Calculated properties

Zr3Ni4Zn2 [#12] was studied in MACE-MPA-0 (machine-learned potential), where its average volume per atom equals 16 A^3/atom.
ordered Ga0.5Al0.5P0.5As0.5 [#25] (P = 3 GPa) was studied in GFN1-xTB (tight binding), where its average volume per atom equals 21 A^3/atom.
Within HSE, Ga2AlN3 [#156] (under biaxial strain of -1% in the (0001) plane) is found to have an average volume per atom of 11 A^3/atom.
cubic lanthanum gallate was studied in PBEsol+D3, where its average volume per atom equals 12 A^3/atom. In the lab, LaGaO3 (Pnma) shows a volume of 11.78 Å³/atom (diffraction).
MgAgCl3 [#148] was studied in HSE, where its average volume per atom equals 23 A^3/atom.
RbCdInI4Br2 [C2] (-1.5% biaxial strain in the (001) plane) was studied in HSE, where its average volume per atom equals 43 A^3/atom.
Y4Pt3Ga [#25] (under biaxial strain of -1% in the (001) plane) was studied in PET-OMAD-S (machine-learned potential), where its average volume per atom equals 22 A^3/atom.
Within GGA-PBEsol, MgInMnCl6 [#149] is found to have an average volume per atom of 23 A^3/atom.
ilmenite-type magnesium metagermanate [#148] (ε_[1-100] = -1%, uniaxial) was studied in GGA-PBEsol, where its average volume per atom equals 10 A^3/atom. Experiment gives unstrained MgGeO3 (R-3) a volume of 9.67 Å³/atom (diffraction).
Within PET-OMAD-S (machine-learned potential), zinc(II) sulfide (ZnS) [#156] (under biaxial strain of -0.8% in the (11-20) plane) is found to have an average volume per atom of 19 A^3/atom. As measured, unstrained ZnS (4-layer polytype, P63mc) has a volume of 19.81 Å³/atom (diffraction).
Within PET-MAD-S 1.6 (machine-learned potential), Na2CaBe2F8 [#166] is found to have an average volume per atom of 11 A^3/atom.
La4Ti3O12 [#148] was studied in r²SCAN, where its average volume per atom equals 12 A^3/atom. As measured, it has a volume of 12.33 Å³/atom (diffraction).
Fe6CoNi5 [P2/m] (at 6 GPa) was studied in PET-OMat-S (machine-learned potential), where its average volume per atom equals 10 A^3/atom.
Within PET-MAD-S 1.6+D3(BJ) (machine-learned potential), C6Al2Cl10N2S4 [#2] is found to have an average volume per atom of 22 A^3/atom. In the lab, it shows a volume of 22.63 Å³/atom (293 K, diffraction).
Within AM05, Hg6Cu [#166] is found to have an average volume per atom of 22 A^3/atom.
Within r²SCAN, Nb4GaC2As [#187] (P = 3 GPa) is found to have an average volume per atom of 14 A^3/atom.